Calculations on H3ISr2 (P-3m1) with r2SCAN yield a density of 4.25 g/cm³, a decomposition energy (negative if stable) of 2 meV atom⁻¹ and a cohesive energy per atom of 2.99 eV/atom.
Calculations on SiO2 (CFI framework, T = 270 K, p = 2 bar) (Xe alone) with VASP (PBE-D3) yield a −ΔH_ads of 25.5 kJ/mol and a diffusion barrier of 1.23 RT.
With r²SCAN+rVV10, we obtain for EuLaSb (I4/mmm) a density of 7.08 g/cm³, a decomposition energy (negative if stable) of 10 meV atom⁻¹, a cohesive energy per atom of 4.23 eV/atom and a Fermi-level density of states of 0.65 per eV per atom.
With PBEsol, we obtain for AsNV3 (Cmcm) a density of 6.94 g/cm³ and a Fermi-level density of states of 0.92 per eV per atom.
With PBEsol, we obtain for Ba2ThO4 (Pbam) a density of 7.22 g/cm³.
With r²SCAN+rVV10, we obtain for As2S6Ti3 (R-3m) a density of 3.65 g/cm³, a decomposition energy (negative if stable) of 6 meV atom⁻¹, a cohesive energy per atom of 4.81 eV/atom and a Fermi-level density of states of 0.14 per eV per atom.
Calculations on Sr2NiFeO6 (Fm-3m) with r²SCAN+U yield a magnetic moment per atom of 0.47 Bohr magnetons per atom. When SrFe0.5Ni0.5O3 (alloy, Pm-3m) is measured, the saturation moment per atom is 0.36 μB (5 K, SQUID magnetometry).
Calculations on AsS2Sc2Tl (P-3m1) with r2SCAN yield a density of 5.34 g/cm³, a decomposition energy (negative if stable) of 7 meV atom⁻¹ and a cohesive energy per atom of 4.74 eV/atom.